DFT results

Experiment gives Ti2Ag (I4/mmm) a formation enthalpy of -6.901 kJ/mol, or -0.02384 eV/atom (powder, direct synthesis calorimetry).
Task: estimate the BEEF-vdW result for Ti2Ag (I4/mmm).
Answer: formation energy -0.03 eV per atom

Q: What does LDA (VWN) give for LaScS2 (R3m) (remark: doubtful)?
A: The mean Fermi velocity is 3.383 10⁵ m/s.

Q: What does PBEsol give for Zn4S3O (P-43m)?
A: The volume is 17.1 Å³ per atom.

Q: What does r²SCAN+SOC give for GaAl2BN4 (Pm) (remark: doubtful)?
A: The hole mass (harmonic mean over directions) is 0.762 m_e.

As measured, Si0.5Ge0.5 (alloy, amorphous) has an optical gap of 1.43 eV (film, hydrogenated a-Si,Ge:H, about 50 at.% Ge, magnetron sputtered, Tauc plot).
Task: estimate the HSE06 result for ordered Si0.5Ge0.5 (Fmmm).
Answer: theoretical band gap 0.53 eV

Q: What does PBEsol give for Mg2CdZn2O5 (I-4m2)?
A: The hole mass (harmonic mean over directions) is 0.826 m_e, the shear modulus (Hill average) is 35.24 GPa, the Young's modulus (Hill average) is 96.68 GPa, the elastic constant C11 is 194.4 GPa and the elastic constant C12 is 70.20 GPa.

Q: What does HSE06 give for ScTeSe (Cm)?
A: The energy of mixing from ScSe2 and ScTe2 in the C2/m structure is 28.00 meV/atom.

Task: estimate the HISS result for PbSi2CGe2 (P3m1) (remark: without LO-TO splitting).
Answer: highest zone-center phonon 774 cm⁻¹